Crystal & Space group & System & expt. & Theory & Remark & Result \\
\hline
lithium vanadium fluoride LiVF$_3$ & R$\bar{3}$, no. 148 & +0.5% biaxial strain in the (0001) plane & - & PBEsol & - & net magnetic moment μ 0.0 μ_B/atom \\
wurtzite GaN & P63mc & -2.4% uniaxial strain along [1-100] & unstrained GaN (P63mc): highest zone-centre phonon 692 cm⁻¹ (300 K, inelastic x-ray scattering) & Stillinger-Weber (force field) & without LO-TO splitting & top zone-centre optical mode 876 1/cm \\